Calculated properties

Q: What does r2SCAN+rVV10 give for scheelite-type CaMoO4 in I41/a?
A: The magnetic moment is 0.00 μB per atom.

Task: estimate the r²SCAN result for the (11-20) surface of Ba3Ca3CuSb2 in P-62m.
Answer: surface energy 0.55 J/m²

Task: estimate the r²SCAN result for Ca5Lu2O8 in Immm, #71.
Answer: formation energy -3.36 eV per atom

Task: estimate the r2SCAN+rVV10 result for KS9 in P2_1, #4.
Answer: mean surface energy of the equilibrium shape 0.15 J/m², share of the equilibrium shape on its main form of face 30 %, flatness of the equilibrium shape 1.09, elongation of the equilibrium shape 1.11 and formation energy of a 5 nm particle -0.182 eV per atom

Q: What does r²SCAN give for BaYCuSe3 in Cmcm, #63?
A: The density is 5.62 g/cm³, the energy above competing phases is -60 meV/atom and the cohesive energy is 4.79 eV/atom.

Q: What does r²SCAN give for the (100) face of ThPtGe in F-43m, #216?
A: The surface energy is 1.20 J/m².

Q: What does r2SCAN+U give for K2CoTe3O12 in R-3m?
A: The shear modulus is 80 GPa and the Young's modulus is 197 GPa.

Q: What does r2SCAN+rVV10 give for KTmZrSe4 in Pnma (remark: 4f moments left out)?
A: The magnetic moment is 0.00 μB per atom.

Task: estimate the PBEsol result for C54-titanium disilicide.
Answer: volume 13.8 Å³ per atom
As measured, it has a volume of 14.14 Å³/atom (diffraction).

Task: estimate the r²SCAN result for Ba7Hf4O13 in I4/mmm, #139.
Answer: density 6.96 g/cm³, energy above competing phases 29 meV/atom, cohesive energy 6.45 eV/atom and states at Fermi level 0.06 per eV per atom

Q: What does r2SCAN+rVV10 give for SrAlSiN3 in Cc, #9?
A: The formation energy is -1.53 eV per atom.

Q: What does the study of adsorption in HSE06 (starting from r2SCAN+rVV10's structures) give for the (110) face of ZnNiBr4 in Cmcm, #63 (slab: large)?
A: The adsorption energy of CO by HSE06 is 0.01 eV.

Task: estimate the PBEsol result for half-Heusler ScAuSn in F-43m.
Answer: density 9.05 g/cm³ and energy above competing phases -117 meV/atom

Q: What does r²SCAN give for KSc20Se30 in P2/m, #10?
A: The magnetic moment is 0.00 μB per atom.

Task: estimate the r²SCAN result for RbLi5Mg3V4Si16O48 in P-1.
Answer: magnetic moment 0.00 μB per atom

Q: What does r²SCAN give for a neutral Ga vacancy in GaGeSe in R-3m?
A: The change of the net moment by a vacancy is 0.00 μB.

Task: estimate the r²SCAN result for LiBe2BO4 in I-4, #82.
Answer: shear modulus 140 GPa and Young's modulus 344 GPa

Q: What does r²SCAN give for Pt2Ga in Pnma, #62?
A: The magnetic moment is 0.00 μB per atom.

Q: What does r²SCAN give for the (010) surface of Ti16Sn3TeO40 in P1?
A: The surface energy is 0.96 J/m².

Q: What does r²SCAN give for BaIr4Sb12 in Im-3, #204?
A: The shear modulus is 47 GPa and the Young's modulus is 122 GPa.

Q: What does r²SCAN give for the (010) face of WIr in Pnma, #62 (remark: on (010), with the saddle 0.29 eV below the gas)?
A: The barrier to splitting gaseous H2O in r2SCAN is 0.00 eV.

Task: estimate the HSE06, as a correction to r2SCAN+rVV10 result for the (10-10) face of 2H-silicon carbide (against: water).
Answer: ionisation energy by HSE06 6.19 eV and electron affinity by HSE06 3.05 eV
In experiments on SiC (6H, P63mc), the electron affinity is 3.8 eV. In experiments on SiC (phase not stated), the ionisation energy is 6.46 eV (p-type; sum of electron affinity and band gap).

Q: What does r2SCAN+U give for pyrophanite (MnTiO3) in R-3?
A: The overpotential of oxygen evolution is 0.53 V, the free energy of the step from OH to O is 1.76 eV and the free energy of adsorbed OH is 0.87 eV.

Q: What does r²SCAN give for the (301) face of tetragonal pentavanadium trisilicide?
A: The surface energy is 2.73 J/m².